Mg3ZnO4 in R-3m; PET-MAD-S 1.6+D3(BJ) (machine-learned potential); cell volume per atom 9.3 Å³/atom
tetradymite-type Bi2Se2Te, under +2.4% shear between [1-100] and [11-20]; DD-r2SCANH; calculated Eg^dir 1.176 eV [lab value: unstrained Bi2Se2Te (alloy, R-3m): band gap 0.25 eV (ARPES at 10-80 K)]
FrK3Br4 in Cmmm, in the FrK3Cl4 lattice; HSE06; average nearest-neighbor distance ⟨dNN⟩ 3.215 Å; mean bond length between the Br site and its 6 nearest neighbours 3.296 Å
auric bromide in P-1, 4.5 GPa; r2SCAN+D3(BJ); lowest ω_opt(Γ) (< 0 if imaginary) 47.42 cm⁻¹
Rb2TeBr3Cl3 in Cm; DD-RSH-CAM+SOC; calculated band gap 3.72 eV
SrPt3P in P4mm; r²SCAN; c-axis resistivity scaling figure of merit (ρ0λ) 10.29 10⁻¹⁶ Ω m²
AuAlSeTe in I212121; PBEsol+D3; E_form -0.30 eV atom⁻¹
KAlGe in P-6m2; MACE-MPA-0 (machine-learned potential); second-order elastic constant C44 13.83 GPa; νH 0.241; polycrystalline longitudinal sound velocity 4.722 km/s; isotropic aggregate VS 2.758 km/s; θD from elastic constants 296.6 K